In2GaP2As(010) surface (Imm2, #44), 12.2 Å film by DFT-LDA => E_vac − E_VBM 5.1 eV
CrSiTe3 (R-3, #148), nanosheet, 1 layer by r2SCAN+rVV10 => electron affinity 4.4 eV
delta-Ni2Al3(10-10) surface, 10.5 Å film by DFT (PBE) => average nearest-neighbor distance ⟨d_NN⟩ 2.408 Å, film thickness measured between the outermost atomic centers 9.140 Å, shortest interatomic contact 2.338 Å
In3Al3P2Sb4 (P3m1, #156), neutral Vac_In center (next to 3 P and 1 Sb), 36-atom cell by DFT-LDA (remark: doubtful) => net spin magnetization integrated over the cell 0.347 μ_B, largest local spin magnetic moment μ_spin 0.071 μ_B
In3As2Sb (P3m1, #156), neutral Vac_As center (site 1 of 2), 24-atom cell, from the pure elements by MACE-MPA-0+D3(BJ) (machine-learned potential) => defect formation energy 1.4 eV
NbW2S6 (Cm, #8), nanosheet, 2 layers by PBE+D3(BJ) => cleavage energy 0.6 J m-2
Zn2SO (P4/mmm, #123) by PET-OMAD-S (machine-learned potential) (remark: doubtful: the cell and its end members may not have kept one structure) => excess enthalpy over a mechanical mixture of Fm-3m ZnO and Fm-3m ZnS 225.5 meV per atom
CrOCl, nanosheet by HSEsol => electron affinity 4.2 eV
marcasite-type NiSb2(001) surface, 9.7 Å film by PET-MAD-S 1.6 (machine-learned potential) => γ_surf 1.0 J m-2
Cd2HgSeTe2 (P3m1), (11-20) surface, 9.0 Å film by PET-OMAD-S (machine-learned potential) => γ_surf 0.2 J m-2
TiSnO4 (Pmn21), (100) surface, 4.6 Å film by DFT (PBEsol) => average nearest-neighbor distance ⟨d_NN⟩ 1.869 Å, film thickness measured between the outermost atomic centers 3.803 Å, shortest interatomic contact 1.776 Å
ordered Ga0.5Al0.5P0.5Sb0.5 (R3m, #160), S_P center, 1 in 7 by vdW-DF-C09 (remark: doubtful: it includes the strain energy of another functional's geometry) => substitution energy E_sub 0.0 eV
ordered PtS1.5Te0.5 (P3m1, #156), neutral Pt_i center, 24-atom cell, from the pure elements by PBE+D3(BJ) => defect formation energy 2.2 eV
3R-AgInO2 by DFT (PBE) => calculated widest gap in the density of states around E_F 0.366 eV, calculated HOMO-LUMO gap 0.366 eV [lab value: band gap = 1.9 eV (α, delafossite)]
ordered AlSe0.875S0.125 (Cm, #8) by PBE+D3(BJ) => calculated widest gap in the density of states around E_F 1.205 eV, calculated HOMO-LUMO gap 1.205 eV
Cs2SnBr5Cl (I4mm, #107) by DFT (PBEsol) => bulk modulus K 11 GPa
Ge2Si5C (I-4), (100) surface, 5.3 Å film by PET-OMat-S (machine-learned potential) => γ_surf 1.1 J m-2
LiScO2(001) surface (P41212, #92), 8.2 Å film by rSCAN (remark: doubtful: it includes the strain energy of another functional's geometry) => γ_surf 1.3 J m-2
HfS2 (P63mc, #186), nanosheet, 1 layer by DFT (PBE) (remark: doubtful: it includes the strain energy of another functional's geometry) => enthalpy of formation -1.7 eV/atom
SnCu, slab cut parallel to the (10-10) plane, about 7 Å thick by optB88-vdW => DOS within ~0.2 eV of E_F 0.758 states/eV per atom
CaMg2I6 (C2/m, #12) by DFT-LDA (remark: doubtful: it includes the strain energy of another functional's geometry) => enthalpy of formation -1.6 eV/atom
BN (Fmm2, #42), nanosheet, 3 layers by non-SCC DFTB+LJ (tight binding) => calculated E_g^dir 3.799 eV [lab value: BN (hexagonal (layered), P63/mmc): smallest direct gap = 6.42 eV (film, 300 K, photocurrent excitation spectroscopy)]
K2MoO4 (C2/m) by DFT (PBEsol) => volume per atom 18 Å3/atom [lab value: volume = 18.21 Å³/atom (diffraction)]
ordered Pt2Ge0.5Si0.5 (C2/m, #12), neutral Pt_Ge center, 24-atom cell, from the pure elements by PET-OMAD-S (machine-learned potential) => defect formation energy 2.5 eV